First-principles data

With B3LYP, we obtain for NiHfF6 (Fm-3m) a magnetic moment per atom of 0.25 μ_B/atom. With r2SCAN, we obtain for fluorite-type SiO2 (Fm-3m) an energy relative to the C2221 phase of 1336 meV per atom. Calculations on AlInAsP (Pmm2, #25) (-2% uniaxial strain along [100]) with PBE0@PBE yield a computed band gap of 2.16 eV. With PBEsol, we obtain for Ruddlesden-Popper Sr2ZrO4 (I4/mmm) (at 4 GPa) a mean atomic volume of 14.8 Å³/atom. With HSE03, we obtain for Pb2ZrTiO6 (P4mm) a computed band gap of 3.50 eV. Calculations on Cu2Rh (I4/mmm, #139) with PBEsol yield an enthalpy of formation of 0.08 eV per atom. With PET-OMat-S (machine-learned potential), we obtain for PbGeSi4N8 (Pm, #6) (remark: without LO-TO splitting) a highest-frequency Γ mode without LO–TO splitting of 972 cm^-1. Calculations on RuCoSi4 (R-3m) with PBE yield a mean atomic volume of 14.0 Å³/atom. With PBE, we obtain for t-ZrO2 (-0.5% uniaxial strain along [110]) a mean atomic volume of 11.5 Å³/atom. Measurements on unstrained ZrO2 (P42/nmc) find a volume of 11.16 Å³/atom (diffraction). Calculations on NbTi3Si4 (Pmmm) with PET-MAD-S 1.6 (machine-learned potential) (remark: without LO-TO splitting) yield a highest-frequency Γ mode without LO–TO splitting of 404 cm^-1. With PBEsol, we obtain for InNi2Sb (P21, #4) a shortest center-to-vertex distance in the Sb coordination polyhedron of 2.500 angstrom and a maximum distance from Sb to its first-shell neighbors of 2.804 angstrom. With PBEsol, we obtain for ZnMg (P-6m2, #187) (+0.75% biaxial strain in the (0001) plane) (remark: without LO-TO splitting) a highest-frequency Γ mode without LO–TO splitting of 298 cm^-1.